[PBE+D3(BJ)] Hf2SSe3 in P3m1: incompressibility = 38 GPa
[RPBE] rhombohedral BaAl₂TiO₆ in #155: orientationally averaged effective hole mass (harmonic average) = 1.018 m0
[DFT (PBE)] ZrVSe4 in P4/mmm (remark: doubtful): near-Fermi-level density of states (DOS, window half-width ≈ 0.2 eV) = 0.391 states/eV per atom, spin polarisation near the Fermi level = 35.91 %
[DFT (r2SCAN)] monoclinic Cs₄V₂S₅ in #8: net magnetization = 0.36 μB/atom
[DFT-LDA] cubic Mn₇Co in #229 (remark: doubtful): ΔEf = 0.13 eV/atom
[PBE0] wurtzite mercury(II) selenide: calculated electronic band gap = 0.00 eV [experimental value: HgSe (F-43m): band gap 0.0 eV (zero-gap material)]
[DFT (r2SCAN)] D03 Fe₃Ga: near-Fermi-level density of states (DOS, window half-width ≈ 0.2 eV) = 0.909 states/eV per atom, mean Fermi velocity ⟨vF⟩ = 3.047 10⁵ m/s, spin polarisation near the Fermi level = -62.07 %, maximum site-projected spin moment = 2.551 Bohr magnetons [experimental value: ordered moment 1.7 μB (for Fe)]
[PET-OMAD-S (machine-learned potential)] cubic MgAg₆Cl₈ in #225: Hill shear modulus = 8.80 GPa, Young's modulus (Voigt–Reuss–Hill average) = 24.81 GPa, C11 = 64.52 GPa, C12 = 36.22 GPa, C44 = 6.34 GPa
[hybrid DFT (HSE06)] tetragonal PbTiO₂Te in #99: calculated electronic band gap = 0.61 eV
[PET-MAD-S 1.6 (machine-learned potential)] trigonal MgZn₂O₃ in #156, -0.75% biaxial strain in the (0001) plane: strain energy = 1.075 meV atom⁻¹, mean in-plane stress σ∥ (positive = tensile) = -1.970 GPa
[HSE06@PBE] HfZrO4 in P21, -1.2% biaxial strain in the (001) plane: calculated min. direct gap = 6.229 eV
[PET-OMAD-S (machine-learned potential)] HgMgS2 in Cm (remark: without LO-TO splitting): top zone-centre optical mode = 347 cm^-1
[DFT (PBE)] hexagonal TaWSe₄ in #187: near-Fermi-level density of states (DOS, window half-width ≈ 0.2 eV) = 0.444 states/eV per atom
[DFT-LDA] monoclinic Sn₅GeSi₁₀ in #3, +1% biaxial strain in the (100) plane: strain energy = 1.808 meV atom⁻¹, mean in-plane stress σ∥ (positive = tensile) = 1.185 GPa
[DFT (PBEsol)] orthorhombic LiGaAsCl in #24: mean atomic volume = 22.2 Å^3/atom
[DFT (PBEsol)] hexagonal Ti₃CrMo₂N₆ in #174, +0.75% biaxial strain in the (0001) plane: net magnetization = 0.04 μB/atom
[PET-MAD-S 1.6 (machine-learned potential)] HfP in P63/mmc: mean atomic volume = 18.1 Å^3/atom
[DFT (PBEsol)] monoclinic GeSn₃Si₂N₈ in #5, -1.5% biaxial strain in the (001) plane: longest center-to-vertex distance in the Sn coordination polyhedron = 2.072 Å, strain perpendicular to the (001) plane = 0.678 %
[DFT (PBEsol)] Cs3Sr in Pm-3m, on the lattice of Rb3Sr: near-Fermi-level density of states (DOS, window half-width ≈ 0.2 eV) = 1.357 states/eV per atom, mean Fermi velocity ⟨vF⟩ = 2.875 10⁵ m/s, Hill shear modulus = 2.16 GPa, Young's modulus (Voigt–Reuss–Hill average) = 5.62 GPa, C11 = 5.71 GPa, C12 = 4.17 GPa
[rVV10] Cu3Au-type Ni₃Pt: near-Fermi-level density of states (DOS, window half-width ≈ 0.2 eV) = 1.644 states/eV per atom, spin polarisation near the Fermi level = -69.92 %, Hill shear modulus = 84.94 GPa, Young's modulus (Voigt–Reuss–Hill average) = 222.4 GPa, C11 = 266.0 GPa, C12 = 157.8 GPa
[DFT (PBE)] tetragonal MnFeNi₆ in #123, +1% uniaxial strain along [001]: near-Fermi-level density of states (DOS, window half-width ≈ 0.2 eV) = 0.732 states/eV per atom, spin polarisation near the Fermi level = -29.39 %, maximum site-projected spin moment = 3.100 Bohr magnetons
[DFT-LDA] nitrate of potash phase IV in #62, +3% biaxial strain in the (001) plane: mean atomic volume = 14.2 Å^3/atom [experimental value: unstrained KNO3 (Pnma): volume 15.96 Å³/atom (298 K, diffraction)]
[PBEsol+D3(BJ)] argutite (germanium oxide), at 3 GPa: mean atomic volume = 9.3 Å^3/atom [experimental value: GeO2 (P42/mnm) at ambient pressure: volume 9.21 Å³/atom (diffraction)]
[DFT (PBEsol)] orthorhombic Ga₂AsCl in #31, -1% biaxial strain in the (001) plane: longest center-to-vertex distance in the Cl coordination polyhedron = 2.555 Å, strain perpendicular to the (001) plane = 1.002 %
[DFT (PBE)] orthorhombic strontium hafnium oxide (SrHfO₃) in #38 (remark: doubtful): mean atomic volume = 14.1 Å^3/atom
[DFT (PBE)] orthorhombic Fe₂SSe in #21: near-Fermi-level density of states (DOS, window half-width ≈ 0.4 eV) = 1.208 states/eV per atom, maximum site-projected spin moment = 2.634 Bohr magnetons
[DFT (PBEsol)] orthorhombic PbHf₃Se₈ in #65, +0.75% uniaxial strain along [010]: near-Fermi-level density of states (DOS, window half-width ≈ 0.4 eV) = 0.431 states/eV per atom, strain energy = 0.444 meV atom⁻¹, applied uniaxial stress (σ > 0 for tension) = 0.741 GPa
[RPBE] rhombohedral BaAl₂HfO₆ in #155: orientationally averaged effective hole mass (harmonic average) = 1.103 m0
[PET-OMat-S+D3(BJ) (machine-learned potential)] rhombohedral BiSb₃Se₂Te₄ in #160, -4.5% biaxial strain in the (0001) plane, other dimensions held: strain energy = 34.81 meV atom⁻¹, mean in-plane stress σ∥ (positive = tensile) = -4.504 GPa
[PBE+D3(BJ)] tetragonal Ti₂CO₂ in #119, on the lattice of Ge2CO2 (remark: doubtful): average high-frequency dielectric constant = 8.053, polarization-averaged long-wavelength refractive index = 2.838
[DFT (PBEsol)] monoclinic NbCo₄Ni₃Si₄ in #6: average Nb-site bond length (13 nearest neighbors) = 2.615 Å
[DFT (PBE)] tetragonal GdY₂O₄Cl in #123, at 3 GPa: mean atomic volume = 16.6 Å^3/atom